tetragonal Li4NbO4 (I4/m)
functional: DFT-PBEsol
lattice parameter a: 7.633 Å
lattice constant c: 3.259 Å
D_calc: 3.230 g/cm³
mean nearest-neighbour distance: 1.924 Å

trigonal zirconium trichloride (ZrCl3) (P-31m)
functional: PBE+D3(BJ)
lattice parameter a: 6.069 Å
lattice constant c: 6.045 Å
D_calc: 3.403 g/cm³
mean nearest-neighbour distance: 2.536 Å
lab value: ZrCl3 (hexagonal): density 3 g/cm³

monoclinic AlGa3O6 (Cm)
functional: DFT-PBEsol
lattice parameter a: 12.15 Å
cell length b: 3.006 Å
lattice constant c: 5.775 Å
D_calc: 5.390 g/cm³
mean nearest-neighbour distance: 1.857 Å
lattice parameter β (conventional cell): 104.0 degrees

rhombohedral BaV3O6 (R3m)
functional: PBE+U
lattice parameter a: 11.68 Å
lattice constant c: 2.914 Å

cubic Cs4SeS4 (P-43m), biaxial ε∥ = +1.5%, (111) plane
functional: DFT-PBEsol
lattice parameter a: 6.953 Å
D_calc: 3.651 g/cm³
mean nearest-neighbour distance: 2.874 Å
shortest Cs–neighbor distance in the first coordination shell: 3.439 Å
longest Cs–neighbour distance in the first coordination sphere: 3.697 Å
lattice strain Δd/d0 of the (111) planes: -1.424 %

tetragonal Ba2SnPbO6 (I4/mmm)
functional: DFT-r2SCAN
lattice parameter a: 5.969 Å
lattice constant c: 8.438 Å
D_calc: 7.694 g/cm³
mean nearest-neighbour distance: 2.255 Å

Ag2Cu3NiSi2 (R3m), at 3 GPa
functional: DFT-PBE
lattice parameter a: 4.219 Å
lattice constant c: 20.67 Å
D_calc: 8.149 g/cm³
mean nearest-neighbour distance: 2.482 Å
avg. 1NN shell distance (Si site): 2.659 Å

rhombohedral LaCuPCl (R3m)
functional: DFT-PBE
lattice parameter a: 4.565 Å
lattice constant c: 21.44 Å
D_calc: 3.461 g/cm³
mean nearest-neighbour distance: 2.321 Å

orthorhombic Ba2CoSe2O6Cl2 (Pnnm), -1% axial strain in the [010] direction
functional: DFT-PBEsol
lattice parameter a: 6.799 Å
cell length b: 12.38 Å
lattice constant c: 5.354 Å
D_calc: 4.854 g/cm³
mean nearest-neighbour distance: 2.016 Å
shortest Co–neighbor distance in the first coordination shell: 2.034 Å
lab value: Ba2CoSe2O6Cl2 (Pnnm): a = 6.763, b = 12.645, c = 5.387 Å (293 K, diffraction, on the paper's own axes)

A15 V3Pb (Pm-3n)
functional: DFT-PBE
lattice parameter a: 5.020 Å
D_calc: 9.450 g/cm³
mean nearest-neighbour distance: 2.584 Å
shortest V–neighbor distance in the first coordination shell: 2.510 Å
longest V–neighbour distance in the first coordination sphere: 3.074 Å
lab value: a = 4.937 Å (A15)

monoclinic Ti2Ni2GeSi (P2_1/m), biaxial ε∥ = -1%, (010) plane
functional: DFT-r2SCAN
lattice parameter a: 6.122 Å
cell length b: 3.714 Å
lattice constant c: 6.973 Å
D_calc: 6.575 g/cm³
mean nearest-neighbour distance: 2.402 Å
shortest Ni–neighbor distance in the first coordination shell: 2.285 Å

tetragonal strontium magnesium tungstate, biaxial ε∥ = -3%, (001) plane
functional: DFT-PBE
lattice parameter a: 5.458 Å
lattice constant c: 8.268 Å
D_calc: 6.464 g/cm³
mean nearest-neighbour distance: 2.071 Å
shortest O–neighbor distance in the first coordination shell: 1.916 Å
longest O–neighbour distance in the first coordination sphere: 2.171 Å
lab value: unstrained Sr2MgWO6 (I4/m): a = 5.588, c = 7.945 Å (295 K, powder diffraction)